Calculated properties

Within DFT (PBEsol), the neutral Cu vacancy (V_Cu) in W₂RuCuAl₄ in #25 (32-atom supercell) is found to have a DOS within ~0.4 eV of EF of 0.551 states/eV per atom. A Ni-for-Ag substitution (Ni_Ag) in Zr₆AuAg in #200 (substituted fraction x = 1/4) was studied in DFT (r2SCAN), where its unit cell dimension a equals 5.509 Å, its average nearest-neighbor distance at the 12-coordinate dopant site equals 3.032 Å and its volumetric strain based on volume per atom equals -0.980 %. A slab model of the (110) surface of ScPtSn (thickness ~9 Å, Pd replacing the outermost Pt atoms) was studied in DFT (PBEsol), where its DOS within ~0.2 eV of EF equals 0.769 states/eV per atom. The (112̄0) facet of δ-Al₃Ni₂ in #164 (4.0 Å thick film) was studied in PBEsol+DMFT, where its largest lasting magnetic moment of any d shell in the paramagnetic regime equals 0.050 Bohr magnetons, its max. instantaneous d moment equals 0.945 Bohr magnetons and its mass enhancement m*/m equals 1.120. Within TPSSh, an Os-for-U substitution (Os_U) in cubic double perovskite Ba₂UZnO₆ (substituted fraction x = 1/4) (remark: doubtful) is found to have a calculated largest Eg near the Fermi energy of 0.968 eV. The (112̄0) facet of GdZnPO in #166 (5.8 Å thick film) was studied in DFT (PBEsol), where its average nearest-neighbour interatomic distance equals 2.270 Å, its slab thickness between the outermost nuclei equals 4.271 Å and its min. internuclear distance equals 2.165 Å. Within DFT (r2SCAN), neutral antisite Te on the Pb sublattice (Te_Pb) (next to 3 S and 3 Te) in Pb₄CdSTe₄ in #12 (30-atom supercell, referenced to the pure elements) is found to have an energy of formation of 1.96 eV. Within hybrid DFT (HSE06), a Br-for-Se substitution (Br_Se) (site 2 of 6) in Bi₃InSe₆ in #11 (substituted fraction x = 1/24) is found to have a calculated largest Eg near the Fermi energy of 0.813 eV and a calculated energy gap between occupied and unoccupied states of 0.000 eV. When Bi1.5In0.5Se3 (alloy, R-3m) is measured, the band gap is 0.6 eV (film, optical). The (100) facet of ScCo₄Sb₂ in #136 (10.9 Å thick film) was studied in BEEF-vdW, where its E_vac − EF equals 4.67 eV. Within DFT (PBEsol), a S-for-O substitution (S_O) (site 2 of 8) in HfTi₂VO₈ in #8 (substituted fraction x = 1/32) is found to have a calculated largest Eg near the Fermi energy of 1.340 eV and a calculated energy gap between occupied and unoccupied states of 0.144 eV. A Ge-for-In substitution (Ge_In) in Sc₃InGaN₅ in #160 (substituted fraction x = 1/4) was studied in DFT (r2SCAN) (remark: doubtful), where its substitution energy E_sub equals 0.73 eV. A Pb-for-Al substitution (Pb_Al) in SrAl₂P₂ in #194 (substituted fraction x = 1/12) was studied in PBEsol+D3 (remark: doubtful), where its total magnetic moment per cell equals 0.256 Bohr magnetons and its maximum atom-resolved spin moment equals 0.044 Bohr magnetons. Within optB88-vdW, Pt₇Sn in #225 is found to have a DOS within ~0.4 eV of EF of 0.982 states/eV per atom. Within DFT-LDA, the (010) facet of Y₆C₂N in #12 (7.1 Å thick film) is found to have a DOS within ~0.2 eV of EF of 1.033 states/eV per atom. The (0001) surface of rhombohedral NdOF in R-3m (6.5 Å film) was studied in HISS, where its magnetic moment equals 1.00 Bohr magnetons per atom. Within DFT (PBEsol), the (001) facet of rocksalt YSb (18.4 Å thick film) is found to have a DOS within ~0.2 eV of EF of 0.131 states/eV per atom.